Simulation summary

optB86b-vdW gives tantalum niobium carbide (TaNbC2) (P4/mmm, no. 123) (remark: doubtful: it includes the strain energy of another functional's geometry) a formation energy from the elements of -0.68 eV/atom.
optB88-vdW predicts that a sheet of BiInSe3 (C2/m) (1 layer) (remark: doubtful: it includes the strain energy of another functional's geometry) has a formation energy from the elements of -0.38 eV/atom.
DFT-PBE gives ZrTiSi2 (P21/m) (remark: doubtful: it includes the strain energy of another functional's geometry) a formation energy from the elements of -0.82 eV/atom.
PBE+D4 predicts that a free-standing 2D crystal of bismuth aluminum sulfide (BiAlS3) (P3m1, no. 156) (1 layer) has a formation energy from the elements of -0.68 eV/atom.
DFT (LDA) gives MgRuO3 (R3c) (remark: doubtful: it includes the strain energy of another functional's geometry) a formation energy from the elements of -1.98 eV/atom.
rev-vdW-DF2 gives a free-standing 2D crystal of GeSb2SeTe3 (R3m, no. 160) (1 layer) a formation energy from the elements of -0.09 eV/atom.
DFT-r2SCAN predicts that Ba2SrCdGe4Si (Cm, no. 8) (remark: doubtful: it includes the strain energy of another functional's geometry) has a formation energy from the elements of -0.46 eV/atom.
PBE+D3(BJ) predicts that CsAsO2 (Pbcm) has a formation energy from the elements of -1.53 eV/atom.
PET-MAD-S 1.6 (machine-learned potential) gives hafnium titanium vanadium nitride (HfTiVN3) (P3m1, no. 156) a formation energy from the elements of -1.70 eV/atom.
DFT (LDA) gives CsKGe2I6 (R3m, no. 160) a formation energy from the elements of -1.12 eV/atom.
DFT (LDA) gives hafnium titanium niobium carbide (Hf2Ti2NbC5) (Imm2, no. 44) (remark: doubtful: it includes the strain energy of another functional's geometry) a formation energy from the elements of -0.92 eV/atom.
BLYP predicts that Na4Mg4Sb3P (Cm) (remark: doubtful: it includes the strain energy of another functional's geometry) has a formation energy from the elements of -0.53 eV/atom.
DFT-PBE gives PtMo3Te5Se3 (Pm, no. 6) (remark: doubtful: it includes the strain energy of another functional's geometry) a formation energy from the elements of -0.26 eV/atom.
PBE+D3(BJ) predicts that a free-standing 2D crystal of NiSePS2 (C2, no. 5) (1 layer) has a formation energy from the elements of -0.19 eV/atom.
rev-vdW-DF2 predicts that Ge2SSe (Pmc2_1, no. 26) has a formation energy from the elements of -0.31 eV/atom.
PBE+D4 gives wurtzite ZnS (P6_3mc, no. 186) (remark: doubtful: it includes the strain energy of another functional's geometry) a formation energy from the elements of -0.90 eV/atom. As measured, ZnS (F-43m) has a formation enthalpy of -206.1 kJ/mol.
DFT-r2SCAN gives In4GaBP3As3 (Cm, no. 8) a formation energy from the elements of -0.26 eV/atom.
SevenNet-l3i5+D3(BJ) (machine-learned potential) predicts that magnesium tin oxide (MgSn3O4) (Cm, no. 8) (remark: doubtful: it relaxed to a cell whose proportions differ from the given one's by over 8%) has a formation energy from the elements of -1.49 eV/atom.
DFT-PBEsol predicts that nickel platinum silicide (Ni2Pt4Si3) (Amm2, no. 38) has a formation energy from the elements of -0.63 eV/atom.
DFT-PBEsol predicts that cobalt hafnium zirconium silicide (Co4HfZrSi4) (C2/m, no. 12) has a formation energy from the elements of -0.85 eV/atom.
DFT-PBEsol gives sodium bismuth sulfide (NaBiS2) (Fdd2, no. 43) a formation energy from the elements of -0.75 eV/atom.
DFT-PBE predicts that niobium molybdenum nitride (NbMoN2) (P-6m2, no. 187) (remark: doubtful: it includes the strain energy of another functional's geometry) has a formation energy from the elements of -0.72 eV/atom.
TPSS predicts that SnSiGeC3 (Cm, no. 8) (remark: doubtful: it includes the strain energy of another functional's geometry) has a formation energy from the elements of 0.32 eV/atom.
RPBE gives corundum-type In2O3 (R-3c, no. 167) (remark: doubtful: it includes the strain energy of another functional's geometry) a formation energy from the elements of -1.41 eV/atom. Experiment gives it a formation enthalpy of -925.92 kJ/mol, or -1.9193 eV/atom (α, 298 K).
MS2 gives iridium nickel silicide (IrNiSi2) (Pmm2, no. 25) (remark: doubtful: it includes the strain energy of another functional's geometry) a formation energy from the elements of -0.34 eV/atom.
DFT-PBE gives magnesium indium gallium oxide (Mg2In3GaO8) (R-3m, no. 166) a formation energy from the elements of -1.93 eV/atom.
MACE-MPA-0 (machine-learned potential) gives yttrium copper cobalt phosphide (YCuCoP2) (I-4m2, no. 119) a formation energy from the elements of -0.80 eV/atom.
SevenNet-l3i5 (machine-learned potential) predicts that MgAgAs-type TiPtGe has a formation energy from the elements of -0.89 eV/atom.
DFT (LDA) gives In2Al2BAs5 (Cm, no. 8) a formation energy from the elements of -0.17 eV/atom.
DFT-r2SCAN gives In2GaAlSb2As2 (Pmm2, no. 25) (remark: doubtful: it includes the strain energy of another functional's geometry) a formation energy from the elements of -0.32 eV/atom.
DFT-PBEsol gives Cs2Y2Hg2Se3S3 (Cm) a formation energy from the elements of -1.30 eV/atom.
MS2 predicts that orthorhombic CsPbBr3 (Pnma) (remark: doubtful: it includes the strain energy of another functional's geometry) has a formation energy from the elements of -1.41 eV/atom.